Simulation summary

[DFT (r2SCAN)] RaBa3Cu2Si2 (Pmmn), no spin: computed energy gap = 0.0 eV
[DFT (PBE)] (210)-oriented Li₂Cs₇Si₂O₈ surface (P1̄) (remark: perhaps lowered by a distortion): surface formation energy = 0.1 J/m2
[hybrid DFT (HSE06)] cubic rubidium hexabromotellurate: computed direct band gap = 2.76 eV
[DFT (PBE)] Pt₂Rb (Fd3̄m): magnetization M = 0.0 μB/atom
[r2SCAN+rVV10] HfGeS₄ (P2/m): formation energy per atom = -1.1 eV atom⁻¹
[r2SCAN+rVV10] ZnRhZr (Cmcm): computed energy gap = 0.0 eV
[DFT (r2SCAN)] Nb₇HfB₈S₈ (P3m1): density = 5.50 g/cm^3, crystal binding energy relative to isolated atoms = 6.25 eV atom⁻¹, density of states at the Fermi level = 0.19 per eV per atom
[DFT (r2SCAN)] RhCuCs₂F₆ (P3̄m1): magnetization M = 0.0 μB/atom
[DFT (r2SCAN)] bismuth trichloride (Cmcm): formation energy per atom = -1.1 eV atom⁻¹; vs expt.: BiCl3 (phase not stated): formation enthalpy = -379 kJ/mol (298 K)
[DFT (r2SCAN)] orthorhombic strontium hydride: formation energy per atom = -0.7 eV atom⁻¹; vs expt.: formation enthalpy = -176 kJ/mol (298 K, calorimetry)
[DFT (r2SCAN)] AuRbF₆ (R3̄): computed energy gap = 2.9 eV
[r2SCAN+rVV10] thorium ditelluride (P6̄2m): V/N = 31 Å3/atom
[RPBE] Ga₂Ta₂Ti₃C₄ (R3̄m), compare: mixture: volume V from the Hammer–Hansen–Nørskov functional (RPBE) = 13.04 Å3/atom, ΔEf (RPBE) = -0.659 eV atom⁻¹
[DFT (r2SCAN)] RhAlCu₂O₄ (R3̄m): formation energy per atom = -1.5 eV atom⁻¹
[r2SCAN+rVV10] cesium tetrabromopalladate(II) (P4/mmm), (100) surface plane: surface formation energy = 0.2 J/m2
[DFT (r2SCAN)] aluminum selenite (P6₃/m): formation energy per atom = -1.7 eV atom⁻¹
[DFT (r2SCAN)] AcPt2Ge (Cmcm): magnetization M = 0.0 μB/atom
[DFT (r2SCAN)] CN–Si₃–Br at +2% strain and an electron doping level of 2.5×10¹³ cm⁻²: band gap change due to the Stark effect = -55 meV
[PBEsol] In2O3: In2O3 with 1 N, 2 O and 1 H added, structure 791ad3: E_rel (start = 0) = -0.38 eV
[HSE (32% exact exchange) with Kumagai-Oba charge correction] selenium in Al₃₆Ga₇In₅N₄₈: ε(+/−) depth = 0.181 eV, optical ionisation energy = 1.18 eV
[r2SCAN+rVV10] BaAs₄O₆Te (P6/mmm): formation energy per atom = -1.5 eV atom⁻¹
[DFT (r2SCAN)] NbTaNa₂O₆ (R3): formation energy per atom = -2.8 eV atom⁻¹
[hybrid DFT (HSE06)] LiSrBi (Pnma): computed energy gap = 1.0 eV
[DFT (PBE)] BiBa₂Sb₂ (Immm): formation energy per atom = -0.9 eV atom⁻¹
[DFT (r2SCAN)] CdHg₂F₆ (I4/mmm): high-frequency dielectric constant ε∞ (r2SCAN) = 3.12
[r2SCAN+U] LaCoO3 (R-3c): V/N = 11 Å3/atom; vs expt.: LaCoO3 (Pm-3m): volume = 11.15 Å³/atom (diffraction)
[r2SCAN+rVV10] CdZn4Cl10 (C2/m): density = 3.41 g/cm^3, E_compound − E_competing phases = 17 meV/atom, crystal binding energy relative to isolated atoms = 2.82 eV atom⁻¹
[r2SCAN] Ga-doped Ge with a doping level of 10^20.2 cm⁻³ and a growth temperature of 900 °C (remark: in holes, at the solubility limit): common logarithm of the doping limit per cubic centimetre = 20.94
[r2SCAN+rVV10] Ca(NH2)2 (I41/amd), (101) surface: ionization energy = 4.9 eV
[HSE06+D3] tetragonal lead(II) tungstate: computed direct band gap = 4.54 eV, density = 8.56 g/cm^3, E_compound − E_competing phases = -77 meV/atom; vs expt.: band gap = 3.9 eV (scheelite), density = 8.3 g/cm³ (scheelite, single crystal)
[PBE-D3] BCl3, 100 °C: E_saddle (oxide) = 0.21 eV, energy of reaction on the oxide = -0.57 eV, base-10 logarithm of the selectivity for oxide = -4.45, log10 of the coated area fraction on the slower surface = -2.84
[DFT (r2SCAN)] Si: silicon with 1 N and 2 Si added, structure b1c97a: E_rel (start = 0) = -0.18 eV